Simulation summary

We ran PBEsol+SOC on BaCu3O4 (space group No. 65) and found that its density of states within about 0.4 eV of the Fermi level is 0.335 states/eV per atom, its largest spin moment on one atom is 0.208 μB and its largest orbital moment on one atom, in size is 0.011 μB.
When CdMg2O4Zn (space group No. 115) is calculated with BLYP, the mean electron effective mass is 0.26 m_e.
When KAgZnS2 (space group P2/c) (on the lattice of KAgCdS2) is calculated with PBEsol (remark: without LO-TO splitting), the highest zone-center phonon frequency is 352 cm-1.
We ran HISS on CdS2Sn (space group No. 166) and found that its calculated smallest direct gap is 0.969 eV.
We ran PET-OMat-S (machine-learned potential) on In5GaAs6 (space group P31m) and found that its formation energy is -0.24 eV/atom.
We ran PBEsol on Mg2HgZn5Se8 (space group P3m1) and found that its volume is 24.0 Å³/atom.
We ran PBE0+SOC on Al7As5Bi3In (space group No. 160) and found that its volume is 26.7 Å³/atom.
When Co2B (space group I4/mcm) is calculated with PBEsol, the lowest optical phonon at the zone centre (negative if imaginary) is 162.9 cm⁻¹.
When BaCaGe6Ir2 (space group No. 38) is calculated with r2SCAN+SOC, the density of states within about 0.2 eV of the Fermi level is 0.364 states/eV per atom.
We ran PBEsol on Hg2MgS4Sn (space group No. 121) and found that its lowest optical phonon at the zone centre (negative if imaginary) is 20.94 cm⁻¹, its mean electronic relative permittivity is 7.894 and its long-wavelength refractive index (mean over directions) is 2.810.
When Nb2Si3C5 (space group P3m1) is calculated with OFR2, the formation energy is 0.00 eV/atom.
We ran r²SCAN on CaO3Pd (space group No. 63) (remark: doubtful: two programs disagree under PBEsol; without LO-TO splitting) and found that its highest zone-center phonon frequency is 634 cm-1.
When BiRb2Te4Y (space group No. 10) is calculated with PBEsol, the hole mass (harmonic mean over directions) is 0.506 m_e, the shear modulus (Hill average) is 16.24 GPa, the Young's modulus (Hill average) is 40.99 GPa, the Poisson's ratio (Hill average) is 0.262 and the longitudinal speed of sound in a polycrystal is 3.025 km/s.
When InGaAlP3 (space group Imm2) is calculated with GFN1-xTB (tight binding), the lowest optical phonon at the zone centre (negative if imaginary) is 66.52 cm⁻¹.
We ran HSEsol on Ta3Au (space group Cmmm) and found that its volume is 17.3 Å³/atom. In the lab, Ta3Au (Pm-3n) shows a volume of 17.78 Å³/atom (diffraction).
We ran PBEsol on CN3V4 (space group No. 10) (keeping the Nb4CN3 lattice) and found that its density of states within about 0.2 eV of the Fermi level is 0.742 states/eV per atom.
We ran rVV10 on TiMoS3Se (space group P3m1) and found that its volume is 19.7 Å³/atom.
We ran mBJ on CuAgGeS2Te (space group Cm) (+1.5% biaxial strain in the (010) plane) and found that its calculated band gap is 0.72 eV.
We ran HSE03 on H2RbSi (space group No. 5) (+1% (100) biaxial strain) and found that its calculated band gap is 2.69 eV.
When HfSe2SnTe2 (space group No. 164) (uniaxial strain ε = -1.2% along [0001]) is calculated with rev-vdW-DF2, the volume is 28.7 Å³/atom.
We ran PBE0-1/3+SOC on Cd3Cl2Te2 (space group No. 199) and found that its bulk modulus is 17 GPa.
We ran PET-MAD-S 1.6 (machine-learned potential) on HSbSr2 (space group No. 129) and found that its volume is 27.2 Å³/atom.
We ran LAK on Mg2SeTe (space group No. 166) (uniaxial strain ε = -0.5% along [1-100]) and found that its energy relative to the unstrained cell is 0.180 meV/atom and its uniaxial stress, positive in tension is -0.463 GPa.
We ran r²SCAN on Fe5MoGe2 (space group P-4m2) (remark: doubtful: two programs disagree under PBEsol) and found that its energy of mixing from Fe3Ge and Mo3Ge in the Pm-3n structure is 139.5 meV/atom.
When In6Al2P5As3 (space group Cm) is calculated with PBEsol, the lowest optical phonon at the zone centre (negative if imaginary) is 44.09 cm⁻¹.
We ran r²SCAN on Ba2N2Ru (space group No. 139) and found that its lattice constant a is 4.165 Å, its lattice constant c is 13.07 Å, its density is 5.913 g/cm³ and its mean distance to the nearest neighbour is 2.251 Å.
When Cu2MgTe2 (space group No. 166) is calculated with r²SCAN, the calculated smallest direct gap is 1.195 eV.
When TaNb2B6 (space group R-3m) is calculated with rev-vdW-DF2, the formation energy is -0.71 eV/atom.
When AuInYZn (space group No. 216) (keeping the ScAuZnIn lattice) is calculated with LDA, the calculated band gap is 0.00 eV.
When Al2GaInO6 (space group No. 164) is calculated with r²SCAN, the calculated smallest direct gap is 3.554 eV.
When AuCuMg6Zn4 (space group No. 44) is calculated with optB86b-vdW (remark: doubtful: it includes the strain energy of another functional's geometry), the formation energy is -0.15 eV/atom.
When CdHg4Se4Te2Zn (space group No. 8) (P = 4 GPa) is calculated with PBEsol, the lattice constant a is 7.368 Å, the lattice constant b is 12.77 Å, the lattice constant c is 6.987 Å, the density is 7.835 g/cm³, the mean distance to the nearest neighbour is 2.534 Å and the mean distance from the Cd site to its 4 nearest neighbours is 2.588 Å.